Calculated properties

Compound & Space group & System & Method & Result & expt. \\
\hline
ordered MoS$_{0.5}$Se$_{1.5}$ & Imm2 & under biaxial strain of +2% in the (010) plane & DFT-HSE06 & theoretical direct gap E$_{g}$,dir 1.300 eV & - \\
double perovskite Ba$_{2}$NbO$_{6}$Y & - & under biaxial strain of +0.75% in the (001) plane & PET-MAD-S 1.6 (machine-learned potential) & cell volume per atom 15.3 Å³/atom & unstrained Ba2NbO6Y (Fm-3m): volume = 14.99 Å³/atom (diffraction) \\
TiSnSe4 & P2/m & - & DFT-PBEsol & mean density of states in a window of roughly ±0.2 eV centred on E$_{F}$ 0.299 states/eV per atom & - \\
Ni & Fm$\bar{3}$m & initial structure: fcc & ADP (force field) & longitudinal wave speed c$_{L}$ in a polycrystal 5.745 km/s; aggregate shear-wave velocity V$_{S}$ 3.090 km/s; Debye temperature from elastic constants 463.2 K & longitudinal speed of sound = 5.6 km/s (approximate), transverse speed of sound = 2929 m/s (293 K, unmagnetised, soft), Debye temperature = 440 K (calorimetric, fit at T near theta/2) \\